At the DFT (PBEsol) level, the Al-Cu compound AlCu (P-6m2) shows a volume per atom of 13.3 Å^3/atom. As measured, AlCu (C2/m) has a volume of 14.03 Å³/atom (diffraction).
According to PET-OMAD-S (machine-learned potential), H2HfWO6 (R-3) has a lowest ω_opt(Γ) (< 0 if imaginary) of -1401 cm⁻¹.
According to WC, HfZrSi2Se8 (Pmm2) (at 7.5 GPa) has an electronic density of states near the Fermi level (within about 0.4 eV) of 0.270 states/eV per atom.
According to DFT-LDA, the cadmium manganese telluride CdMnTe2 (P-3m1) (-2% strain applied along the [0001] axis) has a cell length a of 4.102 Å, a unit-cell parameter c of 6.549 Å, a mass per unit volume of 7.354 g/cm³, an average distance from each atom to its closest neighbor of 2.833 Å, a smallest first-neighbour distance of tellurium of 2.784 Å and a longest Te–X distance (X = first-shell neighbor) of 2.981 Å.
At the MACE-MPA-0 (machine-learned potential) level, LiCoF4 (P21/c) (remark: not the ground state) shows a lowest ω_opt(Γ) (< 0 if imaginary) of 73.66 cm⁻¹.
According to RPBE, CdZnTe2 (P3m1) (-1% biaxial strain in the (0001) plane) has a computed Eg^dir of 0.908 eV.
According to PET-OMat-S (machine-learned potential), the rubidium mercury arsenide RbHg4As3 (P4/mmm) (remark: doubtful: it relaxed to a cell whose proportions differ from the given one's by over 8%) has an incompressibility of 31 GPa.
According to HSEsol, the lanthanum scandium aluminum oxide La2ScAlO6 (R-3) (+1.6% equibiaxial strain in (0001), other strain components zero) has a computed bandgap of 6.10 eV.